Simulation summary

At the PET-OMat-S (machine-learned potential) level, Pd3Mn7 (C2/m) shows a bulk modulus of 94 GPa.
According to v2-sregTM, the Fe-Ir-Rh compound FeIr2Rh (I-4m2) has a density of states within about 0.2 eV of the Fermi level of 0.876 states/eV per atom, a mean Fermi velocity of 3.735 10⁵ m/s, a spin polarisation near the Fermi level of 11.02 % and a largest spin moment on one atom of 2.827 μB.
According to r2SCAN+D3(BJ), PS2 (P-3m1) has a formation energy of -0.10 eV/atom.
According to rVV10, C12H8O4S4 (C2221) (-1.2% biaxial strain in the (001) plane) has a volume of 10.6 Å³/atom. In experiments on unstrained C12H8O4S4 (C2221), the volume is 11.22 Å³/atom (293 K, diffraction).
At the MACE-MPA-0 (machine-learned potential) level, CoNi2Si4 (R-3m) shows a volume of 13.0 Å³/atom.
According to optB88-vdW, S1 Sc4 Te5 (C2/m) (remark: doubtful: it includes the strain energy of another functional's geometry) has a formation energy of -1.33 eV/atom.
At the DFT-r2SCAN level, cadmium tin sulfide (CdSnS) (P3m1) (+1.2% (0001) biaxial strain) shows a strain normal to the (0001) plane of -1.114 %.
At the WC level, Pb4SnSe2Te3 (Imm2) (+3% biaxial strain in the (010) plane) shows a mean electron effective mass of 0.15 m_e.
According to DFT-HSE06, SrTa2As2O11 (Cm) (on the lattice of SrTa2V2O11) has a calculated smallest direct gap of 4.216 eV.
At the PET-MAD-S 1.6 (machine-learned potential) level, Sc2Ag2Cu2InGa (P-4m2) shows an elastic constant C44 of 53.33 GPa, a Poisson's ratio (Hill average) of 0.343, a longitudinal speed of sound in a polycrystal of 4.191 km/s, a transverse speed of sound in a polycrystal of 2.047 km/s and an elastic Debye temperature of 266.8 K.
At the PET-OMat-S (machine-learned potential) level, SrTiO3 (Imma) shows a volume of 12.2 Å³/atom. In the lab, SrTiO3 (Pm-3m) shows a volume of 11.91 Å³/atom (diffraction).
According to DFT-PBEsol, MnAl6Ga2 (P-62m) (remark: without LO-TO splitting) has a highest zone-center phonon frequency of 328 cm-1.
According to DFT-PBEsol, the Cr-Ir compound Cr2Ir3 (I4/mmm) has a formation energy of -0.17 eV/atom.
According to DFT-PBEsol, the Mg-Fe-Al compound Mg2Fe3Al (R-3m) has a density of states within about 0.2 eV of the Fermi level of 0.970 states/eV per atom, a spin polarisation near the Fermi level of -42.38 %, a largest spin moment on one atom of 1.983 μB, a magnetocrystalline anisotropy (positive for an easy axis) of -0.266 meV/atom, a magnetocrystalline anisotropy per volume (positive for an easy axis) of -3.029 MJ/m³ and an orbital moment of the most magnetic element of 0.048 μB.
According to PBEsol+D3(BJ), Cd2SeTe (P-4m2) has a volume of 29.8 Å³/atom.
At the DFT-PBEsol level, barium calcium niobium oxide (Ba3Ca2Nb4O15) (P3m1) shows a volume of 13.6 Å³/atom.
According to r2SCAN+rVV10, B1 Cl1 H5 N1 (Cmc21) has a volume of 9.6 Å³/atom. Experimentally, it has a volume of 10.29 Å³/atom (150 K, diffraction).
According to DFT-HSE06, Cl2 Hg7 O3 (Pbcm) has a longest distance from O to its first shell of neighbours of 2.333 Å.
At the G0W0+BSE level, AsCl3 (R-3) (at 6 GPa) shows a binding energy of the lowest direct exciton of 0.494 eV and a refractive index at 589 nm with excitons of 2.255.
According to DFT-r2SCAN, Y3NiLiCuAl3 (P-62c) has a lattice constant a of 7.029 Å, a lattice constant c of 8.164 Å, a density of 4.533 g/cm³, a mean distance to the nearest neighbour of 2.719 Å, a shortest distance from Cu to its first shell of neighbours of 2.777 Å and a longest distance from Cu to its first shell of neighbours of 2.954 Å.
According to SevenNet-0 (machine-learned potential), CdHfPd2 (Fm-3m) has a formation energy of -0.60 eV/atom.
At the DFT-PBEsol level, In2 La2 N2 Pd1 Pt1 (P21/m) shows a formation energy of -0.80 eV/atom.
According to r2SCAN+rVV10, Cu5WSi4 (P4/mmm) (remark: doubtful) has a density of states within about 0.2 eV of the Fermi level of 0.431 states/eV per atom.
According to r2SCAN+SOC, the Zr-Ta-In compound Zr3Ta3In2 (I4mm) has a density of states within about 0.2 eV of the Fermi level of 0.753 states/eV per atom.
At the DFT-PBEsol level, the Fe-Pt-Ni compound Fe2Pt5Ni3 (C2/m) (uniaxial strain ε = -2% along [010]) shows a net magnetic moment of 0.94 μB/atom.
At the r2SCAN+D3(BJ) level, gallium oxide (Ga2O3) (Pnma) (uniaxial strain ε = +1.5% along [100]) shows a mean electron effective mass of 0.26 m_e. Measurements on Ga2O3 (β, C2/m) find an electron mass of 0.28 m_e (isotropic average, n-type, optical Hall effect).
At the MACE-MPA-0 (machine-learned potential) level, magnesium platinum gallium germanide (Mg4Pt2GaGe) (P-6m2) shows a volume of 17.9 Å³/atom.
At the DFT (LDA) level, SnClI (Pnma) (remark: doubtful) shows a hole mass (harmonic mean over directions) of 0.618 m_e.
At the MACE-MPA-0 (machine-learned potential) level, Ge1 Pt1 Te1 (Pca21) shows a shear modulus (Hill average) of 44.17 GPa, a Young's modulus (Hill average) of 116.1 GPa, a Poisson's ratio (Hill average) of 0.315, a longitudinal speed of sound in a polycrystal of 3.975 km/s, a transverse speed of sound in a polycrystal of 2.068 km/s and an elastic Debye temperature of 249.0 K.
According to DFT-HSE06, Mg6Pt2Ag (P-3m1) has a calculated band gap of 0.00 eV.
At the DFT-r2SCAN level, As2 Ca3 P1 S3 Y3 (Cm) (remark: doubtful) shows a mean electron effective mass of 0.31 m_e.
At the DFT-r2SCAN level, F1 Na1 O2 Se1 (P21/m) shows a volume of 14.8 Å³/atom.